DFT results

* Sn3SiO8 (P3221): r2SCAN V/N 15.6 Å^3/atom
* RhBiTe (P213), temperature: 600, bands: hse06: Boltzmann transport with scattering in proportion to the density of states (r2SCAN's bands fitted to HSE06's, with spin-orbit coupling) thermoelectric power of the undoped compound at 600 K, with relaxation time inversely proportional to the density of states 201 uV/K
* ilmenite-type NbNaO3: DD-RSH-CAM with spin-orbit coupling calculated bandgap 7.31 eV [experiment: NbNaO3 (Pbcm): optical gap = 3.5 eV (at an unstated temperature, by electron energy-loss spectroscopy, on a polycrystal)]
* WLu6O12 (R-3): HSE06 calculated direct band gap 4.59 eV, density ρ 9.68 g/cm^3, formation energy ΔE_cp relative to the most competing phases -8 meV per atom